potassium orthovanadate (K$_3$VO$_4$) (I$\bar{4}$2m) | r2SCAN+rVV10 | net spin moment 0.00 μB per atom
Ru2Si3 (Pbcn) | r2SCANh | net spin moment 0.00 μB per atom
Bi$_8$Ga$_{15}$RuP$_8$ (C2) | r2SCAN+rVV10 | net spin moment 0.00 μB per atom
V$_7$ZrY$_8$O$_{32}$ (I$\bar{4}$) | B3LYP (remark: the magnetic order is undecided) | net spin moment 0.02 μB per atom
TaFeSr$_2$O$_6$ (P2$_1$/c) | r2SCAN+U | net spin moment 0.00 μB per atom
Au$_3$BaSi$_2$ (C2/m) | r²SCAN | net spin moment 0.00 μB per atom
WZn$_8$Te$_7$O$_{32}$ (C2) | r2SCANh | net spin moment 0.00 μB per atom
Zn$_2$Au$_2$Ba (I4/mmm) | r2SCAN+rVV10 | net spin moment 0.00 μB per atom
antimony(III) telluride (Sb$_2$Te$_3$) (P$\bar{3}$m1) | r2SCAN+rVV10 | net spin moment 0.00 μB per atom
alpha-silicon nitride | HSE06 | net spin moment 0.00 μB per atom
Ga$_2$InTm$_5$ (I4/mcm) | r²SCAN (remark: 4f moments left out) | net spin moment 0.00 μB per atom
ordered Hf$_{0.25}$Zr$_{0.75}$C (Pm$\bar{3}$m) | r²SCAN | net spin moment 0.00 μB per atom
ruarsite (RuAsS) | r2SCAN+rVV10 | net spin moment 0.00 μB per atom
SbTeSe (C2/m) | r2SCAN+D4 | net spin moment 0.00 μB per atom
CoPt3 (Pm-3m) | r²SCAN | net spin moment 0.77 μB per atom [measured: saturation moment per atom 0.61 μB]
Ga$_4$Ca$_3$O$_9$ (Cmm2) | HSE06 | net spin moment 0.00 μB per atom